Calculated properties

[PBEsol] MgScAg2 in P4/mmm, on the lattice of MgYAg2: θD^el = 245.3 K
[HSE06] Li3TaO4 in Pmn2_1, at 7.5 GPa: volume per atom = 9.8 Å³/atom; vs expt.: Li3TaO4 (C2/c) at ambient pressure: volume = 9.43 Å³/atom (293 K, diffraction)
[PET-MAD-S 1.6 (machine-learned potential)] chalcopyrite CuAlS2 in I-42d, -0.5% biaxial strain in the (001) plane: volume per atom = 18.3 Å³/atom; vs expt.: unstrained CuAlS2 (I-42d): volume = 18.38 Å³/atom (diffraction)
[r2SCAN] MoMnFeGa in P-43m (remark: doubtful: a missing or small moment may come from starting with too little spin, or none): mass density = 9.334 g/cm^3, avg. NN distance rNN = 2.496 Å, unit-cell parameter a = 5.816 Å, mean Mo-site bond distance (CN = 8) = 2.519 Å